DFT results

When the (11-20) surface of HfNiSi4 (hafnium nickel silicide) (R-3m) (7.3 Å thick film) is calculated with DFT-PBEsol, the surface energy is 1.61 J/m2.
When zinc-blende BP is calculated with DFT-PBEsol (remark: doubtful: it includes the strain energy of another functional's geometry), the formation energy is -0.44 eV/atom. As measured, BP (F-43m) has a formation enthalpy of -115 kJ/mol (give or take 0.024, from β-rhombohedral boron and white phosphorus, at 298 K, by fluorine combustion calorimetry).
We ran rev-vdW-DF2 on a two-dimensional (2D) nanosheet of ordered Hf0.5Zr0.5SnS4 (Pm) (1-layer slab) and found that its cleavage energy is 0.29 J/m2.
We ran DFT-PBEsol on the (100) surface of CoPtGeSi (P21) (8.9 Å film) and found that its mean distance to the nearest neighbour is 2.344 Å, its distance between the film's outermost nuclei is 7.486 Å and its shortest distance between two atoms is 2.268 Å.
We ran DFT (r2SCAN) on a neutral arsenic self-interstitial (As_i) in Ga2NAs (P3m1) (36-atom host supercell) and found that its density of states within about 0.4 eV of the Fermi level is 0.162 states/eV per atom.
We ran RPBE on a neutral germanium-on-silicon antisite defect (GeSi) (next to 1 C) in Si3CGe2 (P3m1) (24-atom host supercell) and found that its density of states within about 0.4 eV of the Fermi level is 0.131 states/eV per atom.
When the Na4MgTe2Cl2 (100) surface (I4/mmm) (5.9 Å thick film) is calculated with DFT (LDA), the ionization energy is 4.95 eV.
When ordered In0.25Al0.25Ga0.5As0.75Sb0.25 (Cm) is calculated with DFT-PBEsol, the volume is 25.6 Å³/atom.
We ran WC on the (010) surface of TiVCo2Si2 (P21/m) (3.6 Å film) and found that its density of states within about 0.2 eV of the Fermi level is 0.911 states/eV per atom.
We ran DFT-PBEsol on a neutral O vacancy (next to 2 Ta) in Ba2LaCu2TaO8 (P4/mmm) (28-atom cell, from the pure elements) and found that its formation energy is 5.11 eV.
When Li4SiO4 (P-1) is calculated with PBEsol+D3(BJ), the calculated widest gap near the Fermi level is 4.764 eV and the calculated gap between filled and empty levels is 4.764 eV.
We ran DFT-PBE on TiNbO4 (titanium niobium oxide) (I-4m2) and found that its net magnetic moment is 0.11 μB/atom.
When nitrogen at the oxygen position (NO) in Cd2ZrO4 (cadmium zirconium oxide) (I4_1/amd) (1-in-16 replacement) is calculated with DFT-PBE, the substitution energy is 4.94 eV.
When a two-dimensional (2D) nanosheet of ordered Hf0.75Zr0.25Se1.75Te0.25 (Cm) (1-layer slab) is calculated with PBE+D3(BJ), the mean distance to the nearest neighbour is 2.685 Å, the height between the outermost atoms is 3.513 Å, the lattice constant a is 3.746 Å and the lattice constant b is 13.02 Å.
When the (010) surface of In3Al2P4Sb (Cm) (4.1 Å film) is calculated with SCAN, the calculated smallest direct gap is 1.910 eV.
When a neutral vacant niobium site (Va_Nb) in VNbC2 (vanadium niobium carbide) (R-3m) (28-site supercell, all Δμ = 0 relative to the elemental phases) is calculated with DFT-PBEsol, the formation energy is 4.80 eV.